Computed values

* rock-salt YN (Fm-3m): DFT-PBEsol average volume per atom 14.3 Å^3/atom; vs observed: volume = 14.50 Å³/atom (diffraction)
* 3R-WS2, 2D sheet, 1L nanosheet: HSE06@PBE conduction band minimum below the vacuum level 3.41 eV
* Sc3In3Ga2BAl3N12 (P3): DFT-r2SCAN formation energy per atom -0.95 eV per atom
* HfSiC2(11-20) surface (R3m), slab thickness = 5.0 Å: DFT-r2SCAN mean NN distance 1.921 Å, film thickness (nucleus to nucleus) 3.543 Å, closest atom–atom distance 1.804 Å
* A7 Sb, Ga_Sb center, substituted fraction x = 1/32: PET-OMAD-S (machine-learned potential) energy of substitution 0.23 eV
* MgBe3O4 (Cm), (010) surface, 7.1 Å film: DFT-r2SCAN E_vac − E_VBM 6.10 eV
* ThCoSi3 (thorium cobalt silicide) (I4mm): r²SCAN+SOC DOS within ~0.4 eV of E_F 0.325 states/eV per atom
* trigonal Se (P3221), Te_Se center, substituted fraction x = 1/27: DFT (LDA) (remark: doubtful: it includes the strain energy of another functional's geometry) energy of substitution 0.04 eV